First-principles data

Task: estimate the r²SCAN result for orthorhombic ScTaPd₂Ga₂ [Pmc2₁].
Answer: density 9.742 g/cc, average nearest-neighbour interatomic distance 2.596 Å, lattice parameter a 4.097 Å, b 7.670 Å, c-axis lattice parameter 6.272 Å and average distance from the Pd site to its first coordination shell 2.766 Å

Q: What does PBEsol give for trigonal Ni₂SSe [P3m1]?
A: The density is 5.710 g/cc, the average nearest-neighbour interatomic distance is 2.175 Å, the lattice parameter a is 3.627 Å, the c-axis lattice parameter is 5.831 Å and the average nearest-neighbor distance at the 4-coordinate Ni site is 2.221 Å.

Q: What does PBEsol give for orthorhombic Sn₄S₂SeTe [Pmmm]?
A: The density is 5.896 g/cc, the average nearest-neighbour interatomic distance is 2.940 Å, the lattice parameter a is 4.196 Å, the b is 5.960 Å, the c-axis lattice parameter is 8.395 Å and the average nearest-neighbor distance at the 6-coordinate Sn site is 2.972 Å.

Task: estimate the PBEsol result for paraelectric LiNbO3 [R-3c].
Answer: density 4.642 g/cc, average nearest-neighbour interatomic distance 1.972 Å, lattice parameter a 5.184 Å, c-axis lattice parameter 13.64 Å and shortest interatomic distance involving Nb 1.979 Å
Experiment gives it a = 5.138, c = 13.499 Å (diffraction). Experiment gives LiNbO3 (ilmenite, R3c) a density of 4.628 g/cm³ (single crystal).

Task: estimate the PBE result for rhombohedral HfZr₄S₁₀ [R3̄m].
Answer: density 4.693 g/cc, average nearest-neighbour interatomic distance 2.701 Å, lattice parameter a 4.420 Å, c-axis lattice parameter 54.21 Å and average nearest-neighbor distance at the 4-coordinate S site 2.708 Å

Q: What does PBEsol give for orthorhombic MgHfNb₂ [Pmm2] (pressure: 8 GPa)?
A: The density is 8.996 g/cc.

Q: What does PBE give for cubic FeSi [Fm3̄m] (remark: not the ground state)?
A: The density is 5.320 g/cc, the average nearest-neighbour interatomic distance is 2.357 Å, the lattice parameter a is 4.714 Å and the shortest interatomic distance involving Fe is 2.357 Å.
As measured, FeSi (P213) has a density of 6.1 g/cm³ (300 K).

Task: estimate the PBE result for rhombohedral TiNbN₂ [R3̄m].
Answer: density 6.876 g/cc and average nearest-neighbour interatomic distance 2.147 Å

Q: What does r²SCAN give for antifluorite Mg₂Sn [Fm3̄m]?
A: The density is 3.614 g/cc, the average nearest-neighbour interatomic distance is 2.923 Å, the lattice parameter a is 6.750 Å and the average nearest-neighbor distance at the 8-coordinate Sn site is 2.923 Å.
Experimentally, it has a density of 3.53 g/cm³ (antifluorite) and a = 6.763 Å (fluorite type).

Task: estimate the PBE result for FePt [R-3m].
Answer: density 14.72 g/cc, average nearest-neighbour interatomic distance 2.697 Å, lattice parameter a 2.734 Å, c-axis lattice parameter 13.12 Å and average nearest-neighbor distance at the 12-coordinate Pt site 2.716 Å
In experiments on FePt (tetraferroplatinum, P4/mmm), the density is 15.07 g/cm³.

Q: What does PBEsol give for orthorhombic RbInPdO₃ [Imm2]?
A: The density is 6.932 g/cc, the average nearest-neighbour interatomic distance is 2.092 Å, the lattice parameter a is 3.363 Å, the b is 4.091 Å, the c-axis lattice parameter is 12.35 Å and the average nearest-neighbor distance at the 3-coordinate In site is 2.189 Å.

Q: What does r²SCAN give for rhombohedral Ga₇P₂As₅ [R3m]?
A: The density is 4.983 g/cc, the average nearest-neighbour interatomic distance is 2.411 Å, the lattice parameter a is 3.963 Å, the c-axis lattice parameter is 67.96 Å and the average nearest-neighbor distance at the 4-coordinate Ga site is 2.427 Å.

Task: estimate the PBEsol result for rhombohedral CoFe [R3̄m].
Answer: density 8.811 g/cc, average nearest-neighbour interatomic distance 2.475 Å, lattice parameter a 2.490 Å, c-axis lattice parameter 12.09 Å and average nearest-neighbor distance at the 12-coordinate Fe site 2.482 Å
Measurements on CoFe (wairauite, Pm-3m) find a density of 8.23 g/cm³ (calculated from X-ray cell).

Task: estimate the PBE result for monoclinic In₃BN₄ [Pm].
Answer: density 6.417 g/cc, average nearest-neighbour interatomic distance 1.875 Å, lattice parameter a 5.379 Å, b 3.400 Å, c-axis lattice parameter 5.820 Å and β (conventional cell) 91.16 degrees

Task: estimate the r²SCAN result for monoclinic In₅Al₃N₈ [C2/m].
Answer: density 7.214 g/cc, average nearest-neighbour interatomic distance 2.163 Å, lattice parameter a 10.95 Å, b 6.292 Å, c-axis lattice parameter 5.431 Å and β (conventional cell) 109.3 degrees

Q: What does r²SCAN give for monoclinic Cd₂SSe [Cm] (Cm ordering, 56% unlike pairs)?
A: The density is 5.137 g/cc, the average nearest-neighbour interatomic distance is 2.575 Å, the lattice parameter a is 15.70 Å, the b is 4.255 Å, the c-axis lattice parameter is 10.11 Å and the β (conventional cell) is 105.3 degrees.

Task: estimate the PBEsol result for trigonal Ge₃C [P3m1].
Answer: density 5.581 g/cc, average nearest-neighbour interatomic distance 2.145 Å, lattice parameter a 3.611 Å, c-axis lattice parameter 12.12 Å and average nearest-neighbor distance at the 4-coordinate C site 2.121 Å

Task: estimate the PBE result for rhombohedral AgNiAsBr [R3m].
Answer: density 6.587 g/cc, average nearest-neighbour interatomic distance 2.529 Å, lattice parameter a 3.578 Å, c-axis lattice parameter 21.93 Å and average nearest-neighbor distance at the 4-coordinate Br site 2.618 Å

Task: estimate the PBE result for wurtzite InSb [P63mc].
Answer: density 5.397 g/cc, average nearest-neighbour interatomic distance 2.868 Å, lattice parameter a 4.675 Å, c-axis lattice parameter 7.690 Å and average nearest-neighbor distance at the 4-coordinate In site 2.870 Å
In the lab, InSb (P63mc) shows a = 4.571, c = 7.522 Å (nanostructure, X-ray diffraction). In the lab, InSb (zincblende, F-43m) shows a density of 5774 kg/m³ (300 K).

Q: What does rev-vdW-DF2 give for MoO₃-II [P2₁/m]?
A: The density is 4.683 g/cc, the average nearest-neighbour interatomic distance is 1.770 Å, the lattice parameter a is 3.901 Å, the b is 3.703 Å, the c-axis lattice parameter is 7.263 Å and the β (conventional cell) is 103.4 degrees.
Measurements on it find a = 3.954, b = 3.687, c = 7.095 Å (on the paper's own axes). Measurements on MoO3 (molybdite, Pnma) find a density of 4.71 g/cm³ (299 K, X-ray density).

Q: What does rev-vdW-DF2 give for SnBi4Te7 [P-3m1]?
A: The density is 7.460 g/cc, the average nearest-neighbour interatomic distance is 3.124 Å, the lattice parameter a is 4.438 Å, the c-axis lattice parameter is 24.11 Å and the average nearest-neighbor distance at the 6-coordinate Sn site is 3.170 Å.
Measurements on it find a = 4.404, c = 24.067 Å (powder X-ray diffraction).

Task: estimate the PBEsol result for orthorhombic Hf₃MoN₄ [Cmmm].
Answer: density 12.93 g/cc, average nearest-neighbour interatomic distance 2.209 Å, lattice parameter a 6.272 Å, b 8.910 Å, c-axis lattice parameter 3.160 Å and average nearest-neighbor distance at the 6-coordinate Mo site 2.255 Å

Task: estimate the PBEsol result for Cs2LiIrC6N6 [Fm-3m] (+2.4% biaxial strain in the (001) plane).
Answer: density 3.267 g/cc, average nearest-neighbour interatomic distance 1.615 Å, shortest center-to-vertex distance in the C coordination polyhedron 1.172 Å, maximum first-shell bond length around carbon 1.174 Å and strain along the (001) plane normal -1.235 %

Q: What does PBEsol give for monoclinic Sc₃AlO₆ [Cm]?
A: The density is 3.825 g/cc, the average nearest-neighbour interatomic distance is 1.965 Å, the lattice parameter a is 11.33 Å, the b is 3.074 Å, the c-axis lattice parameter is 6.675 Å and the β (conventional cell) is 105.6 degrees.

Task: estimate the rev-vdW-DF2 result for monoclinic Zn₅Mg₃O₈ [C2/m] (pressure: 1 GPa).
Answer: density 5.629 g/cc, average nearest-neighbour interatomic distance 2.126 Å and average nearest-neighbor distance at the 4-coordinate Mg site 2.129 Å

Task: estimate the PBE result for monoclinic Hf₂TiVSe₈ [Pm].
Answer: density 5.867 g/cc, average nearest-neighbour interatomic distance 2.480 Å, lattice parameter a 5.286 Å, b 5.178 Å, c-axis lattice parameter 11.25 Å and β (conventional cell) 90.04 degrees

Q: What does PBEsol give for trigonal InCu₂GaO₄ [P3̄m1]?
A: The density is 6.338 g/cc, the average nearest-neighbour interatomic distance is 1.899 Å, the lattice parameter a is 3.137 Å, the c-axis lattice parameter is 11.54 Å and the average nearest-neighbor distance at the 6-coordinate In site is 2.146 Å.

Task: estimate the rev-vdW-DF2 result for hexagonal BP [P6₃/mmc].
Answer: density 2.174 g/cc, average nearest-neighbour interatomic distance 1.855 Å, lattice parameter a 3.212 Å, c-axis lattice parameter 7.143 Å and average nearest-neighbor distance at the 3-coordinate P site 1.855 Å
When BP (cubic, F-43m) is measured, the density is 2.97 g/cm³.

Q: What does PBE give for monoclinic Al₅NP₃As [Cm]?
A: The density is 2.797 g/cc, the average nearest-neighbour interatomic distance is 2.211 Å, the lattice parameter a is 19.78 Å, the b is 3.757 Å, the c-axis lattice parameter is 5.248 Å and the β (conventional cell) is 105.4 degrees.

Task: estimate the PBEsol result for rhombohedral ZrAg [R3̄m].
Answer: density 8.610 g/cc, average nearest-neighbour interatomic distance 2.964 Å, lattice parameter a 2.964 Å, c-axis lattice parameter 15.15 Å and shortest interatomic distance involving Ag 2.964 Å

Q: What does PBEsol give for rhombohedral InGaAl₂S₆ [R3]?
A: The density is 3.875 g/cc, the average nearest-neighbour interatomic distance is 2.401 Å, the lattice parameter a is 6.192 Å, the c-axis lattice parameter is 16.68 Å and the average nearest-neighbor distance at the 4-coordinate S site is 2.478 Å.

Task: estimate the PBE result for tetragonal ZnNb₂Se₆ [P4₂/mnm].
Answer: density 5.600 g/cc, average nearest-neighbour interatomic distance 2.560 Å, lattice parameter a 6.214 Å, c-axis lattice parameter 11.13 Å and average nearest-neighbor distance at the 6-coordinate Zn site 2.611 Å